Volume: calculated and measured

EuBi2O4I (P4/mmm): experiment: 18.52 Å³/atom (diffraction) | calculated: DFT (PBE) 19.39 Å³/atom; r2SCAN meta-GGA 18.88 Å³/atom; HSE06 hybrid DFT 18.71 Å³/atom
C6H12P6O2N8Cl6 (P-1): experiment: 13.02 Å³/atom (120 K, diffraction) | calculated: r²SCAN+rVV10 12.78 Å³/atom
CrUO4 (Pbcn): experiment: 12.09 Å³/atom (diffraction) | calculated: r2SCAN meta-GGA 12.19 Å³/atom; HSE06 hybrid DFT 12.1 Å³/atom; r²SCAN+U 12.25 Å³/atom
C3H7BaN3O3S3 (P21/c): experiment: 12.47 Å³/atom (173 K, diffraction) | calculated: r²SCAN+rVV10 12.23 Å³/atom
K3GeTe3 (C2/c): experiment: 37.66 Å³/atom (diffraction) | calculated: r²SCAN+rVV10 36.7 Å³/atom
Ca3Al2N4 (P212121): experiment: 13.71 Å³/atom (293 K, diffraction) | calculated: r2SCAN meta-GGA 13.62 Å³/atom
KNbSe2 (P63/mmc): experiment: 22.34 Å³/atom (diffraction) | calculated: r2SCAN meta-GGA 22.94 Å³/atom; DFT (PBE) 23.26 Å³/atom; DFT-LDA 21.48 Å³/atom
K2Co(H2P2O7)2·2H2O (P-1): experiment: 11.66 Å³/atom (292 K, diffraction) | calculated: r²SCAN+U 11.53 Å³/atom